Simulation summary

1. NbP (niobium monophosphide) (Cmcm): GGA-PBEsol (remark: without LO-TO splitting) highest zone-center phonon frequency 419 cm-1; vs experiment: NbP (I41md): highest zone-centre phonon 391 cm⁻¹ (single crystal, Raman at room temperature)